* Co$_3$Al$_4$ in R-3m: r2SCAN meta-GGA ΔE$_f$ -0.40 eV atom⁻¹
* CaGd2Te4 in C2/m: r2SCAN+rVV10 ΔE$_f$ -1.72 eV atom⁻¹
* AgIn$_3$P$_2$Te$_2$ in P-4m2: r2SCAN meta-GGA ΔE$_f$ -0.35 eV atom⁻¹
* CaNdAlO4 in I4mm: r2SCAN meta-GGA ΔE$_f$ -3.46 eV atom⁻¹
* TiV$_3$ in Fm-3m: r2SCAN meta-GGA ΔE$_f$ 0.01 eV atom⁻¹
* Cd$_3$Nb$_2$O$_8$ in Cmce: HSE06 hybrid DFT ΔE$_f$ -1.99 eV atom⁻¹
* strontium gallium tantalate in I4/m: r2SCAN meta-GGA ΔE$_f$ -3.05 eV atom⁻¹
* Al2Se in P-3m1: r2SCAN+rVV10 ΔE$_f$ -0.18 eV atom⁻¹
* HfCoAl$_2$ in Cmcm: r2SCAN meta-GGA ΔE$_f$ -0.52 eV atom⁻¹
* ZnScGaO$_4$ in P4$_3$22: r2SCAN+rVV10 ΔE$_f$ -2.63 eV atom⁻¹
* D019 MoRh3 in P63/mmc: r2SCAN meta-GGA ΔE$_f$ -0.26 eV atom⁻¹
* hR24-WB3 in R-3m: r2SCAN meta-GGA ΔE$_f$ -0.31 eV atom⁻¹
* CdAl$_4$O$_7$ in C2/c: r2SCAN meta-GGA ΔE$_f$ -2.95 eV atom⁻¹
* Li$_2$Ti$_4$O$_9$ in C2/m: HSE06 hybrid DFT ΔE$_f$ -2.99 eV atom⁻¹
* stannite CFTS: r2SCAN meta-GGA ΔE$_f$ -0.48 eV atom⁻¹; vs experiment: formation enthalpy -417.3 kJ/mol (298.15 K, calorimetry of reaction from binary sulfides)
* ZrSnGe in Cmcm: r2SCAN meta-GGA ΔE$_f$ -0.43 eV atom⁻¹